Computed values

Within PBEsol+DMFT, orthorhombic Ge₄HfNi₄Zr₂ (Immm, No. 71) (uniaxial strain ∥ [100]: -0.5%) is found to have a largest lasting moment of a d shell in the paramagnet of 0.055 μB, a largest instantaneous moment of a d shell of 1.001 μB and a mass enhancement of the quasiparticles of 1.199.
Within LDA, tetragonal AlCaIrTi (P4/nmm, No. 129) (under biaxial strain of -0.5% in the (110) plane) (remark: doubtful: the average over energy may be far from the value at the Fermi level itself, and can even change the other way) is found to have a density of states within about 0.2 eV of the Fermi level of 0.337 states/eV per atom.
Experiment gives Si2Ta (P6422) a bulk modulus of 192.5 GPa (295 K, resonant ultrasound spectroscopy). hexagonal Si₂Ta was studied in PBEsol, where its bulk modulus equals 197 GPa.
Within r2SCAN, tetragonal BiNi₃ (I4/mmm, No. 139) is found to have an energy of formation of 0.24 eV per atom.
Within MACE-MPA-0 (machine-learned potential), tetragonal Ag₄InMn₃ (I4/mmm, No. 139) (remark: not the ground state) is found to have an elastic constant C44 of 50.79 GPa, a Poisson's ratio (Hill average) of 0.393, a longitudinal speed of sound in a polycrystal of 3.434 km/s, a transverse speed of sound in a polycrystal of 1.440 km/s and an elastic Debye temperature of 186.8 K.
monoclinic Pb₃S₄Sn (C2/c, No. 15) (uniaxial strain ∥ [001]: -1.5%) was studied in PBEsol, where its energy relative to the unstrained cell equals 1.070 meV/atom and its uniaxial stress, positive in tension equals -0.833 GPa.
triclinic C₆H₈Al₂O₄ (P1̄, No. 2) (uniaxial strain ∥ [001]: +2%) was studied in HSE06+D3(BJ), where its calculated band gap equals 3.71 eV.
Within HSE06, monoclinic Ag₃AlS₄ (Pc, No. 7) is found to have a density of states within about 0.4 eV of the Fermi level of 0.434 states/eV per atom.
rhombohedral CdF₃Na (R3c, No. 161) (uniaxial strain ∥ [112̄0]: +2%) was studied in r2SCAN, where its median energy of the optical transitions equals 12.75 eV, its energy relative to the unstrained cell equals 0.848 meV/atom and its uniaxial stress, positive in tension equals 1.096 GPa.
monoclinic Co₆Cu₂IrRu₆ (Cm, No. 8) (uniaxial ε_[001] = +1.6%, ε⊥ = 0) was studied in HSE06 (remark: not the ground state), where its net moment equals 1.43 μB per atom.
tetragonal CsNa₂NbSe₄ (I4̄2m, No. 121) was studied in r2SCAN, where its shear modulus (Hill average) equals 7.29 GPa, its Young's modulus (Hill average) equals 19.45 GPa, its elastic constant C11 equals 38.87 GPa, its elastic constant C12 equals 17.10 GPa and its elastic constant C13 equals 11.34 GPa.
Zr4RhCo3 (P4/mmm) was studied in PBEsol, where its density of states within about 0.2 eV of the Fermi level equals 1.049 states/eV per atom.
Pb2STe (C2/m) was studied in HSEsol, where its calculated smallest direct gap equals 0.982 eV.
CdP₂Si chalcopyrite (uniaxial ε_[110] = -2.4%, ε⊥ = 0) was studied in PBEsol, where its mean electron mass equals 0.33 electron masses.
rhombohedral Cl₆MgSi (R3̄, No. 148) was studied in PBEsol, where its energy of formation equals -1.32 eV per atom.
Fe2PtNiN (P4/mmm) was studied in PBEsol, where its elastic constant C13 equals 164.9 GPa, its elastic constant C33 equals 424.3 GPa, its elastic constant C44 equals 88.98 GPa, its largest spin moment on one atom equals 2.555 μB, its magnetocrystalline anisotropy (positive for an easy axis) equals 0.270 meV/atom and its magnetocrystalline anisotropy per volume (positive for an easy axis) equals 3.971 MJ/m³.
Within MGGAC, trigonal LaSiTe₃ (P3̄1m, No. 162) is found to have a calculated smallest direct gap of 1.625 eV.
Experiment gives unstrained AgGaS2 (I-42d) a band gap of 2.7 eV. chalcopyrite AgGaS₂ (I4̄2d, No. 122) (uniaxial strain ∥ [100]: +1%) was studied in r2SCAN, where its calculated band gap equals 1.54 eV.
Within r2SCAN+SOC, hexagonal BiTh (P6₃/mmc, No. 194) is found to have a volume of 35.2 Å³ per atom.
tetragonal Cu₃In₄Sn (P4mm, No. 99) was studied in r2SCAN, where its energy of formation equals 0.11 eV per atom.
When unstrained Co2GaMn (L2_1 full Heusler, Fm-3m) is measured, the band gap is 0 eV (metallic, no gap). Within PBEsol, Heusler Co₂GaMn (Fm3̄m, No. 225) (under biaxial strain of +3.6% in the (001) plane) is found to have a calculated band gap of 0.00 eV.
orthorhombic BaBrSe (Immm, No. 71) (lattice parameters set to BaSBr values) was studied in PBEsol, where its shear modulus (Hill average) equals 6.19 GPa, its Young's modulus (Hill average) equals 17.28 GPa, its Poisson's ratio (Hill average) equals 0.396, its longitudinal speed of sound in a polycrystal equals 2.740 km/s and its transverse speed of sound in a polycrystal equals 1.137 km/s.
monoclinic HfOSn₂Ti₅ (Cm, No. 8) was studied in r2SCAN, where its density of states within about 0.2 eV of the Fermi level equals 0.821 states/eV per atom.
Experiment gives unstrained AlRu (Pm-3m) a band gap of 0 eV (metallic, no gap). B2 AlRu (under +1.5% shear between [001] and [110]) was studied in OFR2, where its calculated band gap equals 0.00 eV.
monoclinic CaRhS₆Sr₂ (P2₁/c, No. 14) was studied in r2SCAN, where its mean distance from the Rh site to its 6 nearest neighbours equals 2.431 Å.
Within HSE06, rhombohedral Al₆AsN₅ (R3, No. 146) is found to have an energy of formation of -1.16 eV per atom.
Within optB88-vdW, LaCuZnGe2 (I-4m2) is found to have a volume of 19.2 Å³ per atom.
As measured, Cu2GeS4Zn (I-42m) has a Debye temperature of 340 K (polycrystal, from elastic constants, from ultrasonic pulse-echo speeds of sound). kesterite Cu₂GeS₄Zn (I4̄, No. 82) was studied in PET-MAD-S 1.6 (machine-learned potential), where its elastic constant C44 equals 45.80 GPa, its Poisson's ratio (Hill average) equals 0.314, its longitudinal speed of sound in a polycrystal equals 5.190 km/s, its transverse speed of sound in a polycrystal equals 2.704 km/s and its elastic Debye temperature equals 340.2 K.
hexagonal Pt₃Re (P6₃/mmc, No. 194) was studied in PBEsol (remark: doubtful), where its density of states within about 0.2 eV of the Fermi level equals 0.930 states/eV per atom.
Within SCAN+rVV10, orthorhombic Ca₃N₃Ti (Cmcm, No. 63) is found to have a density of states within about 0.4 eV of the Fermi level of 0.201 states/eV per atom.
tetragonal Fe₂InSi (P4/mmm, No. 123) was studied in MACE-MPA-0 (machine-learned potential), where its volume equals 13.6 Å³ per atom.
Within HISS+SOC, monoclinic AgAuGa₄Pt₂ (Pm, No. 6) (under biaxial strain of +1% in the (010) plane) is found to have a density of states within about 0.2 eV of the Fermi level of 0.194 states/eV per atom.